Calculated properties

crystal  symmetry  system  functional  remark  result  experimental value
epsilon-GaSe  -  -  PBE+D3  -  m_e* 0.10 m₀  GaSe (hexagonal, P63/mmc): electron mass = 0.5 m_e (in the basal plane)
MgH2  Pa-3  -  PBEsol  -  cell volume per atom 9.1 Å³/atom  MgH2 (P42/mnm): volume = 10.27 Å³/atom (diffraction)
wurtzite GaP  P63mc, hexagonal  -  GW (G₀W₀@PBE)  -  calculated bandgap energy 2.14 eV  GaP (P63mc): band gap = 2.19 eV (nanostructure, film, 10 K, photoluminescence excitation)
LiAgCO3  P21, monoclinic  P21 order with 67% unlike pairs  PBEsol+D3  -  cell volume per atom 10.6 Å³/atom  -
Ba2SrTi3O9  P3m1, trigonal  +1.5% biaxial strain in the (001) plane  MACE-MPA-0 (machine-learned potential)  doubtful: the cells may differ in a second way, such as a distortion that only some of them made, so their differences needn't come from the stated change  strain-induced change in total energy 4.410 meV atom⁻¹; mean biaxial stress (tension positive) 3.636 GPa  -
Cd4Hg4Te7Se  P3m1, trigonal  -  Stillinger-Weber (force field)  -  cell volume per atom 33.0 Å³/atom  -
alpha-Ta2C  -  -0.5% biaxial strain in the (0001) plane  revPBE  doubtful: the k-mesh, or the interpolation on it, may be too coarse  DOS near E_F (about ±0.2 eV) 0.237 states/eV per atom; average electron speed at the Fermi level 4.118 10⁵ m/s  -
Pb3Hf2O7  I4/mmm, tetragonal  -  HSE03  -  calculated bandgap energy 2.86 eV  -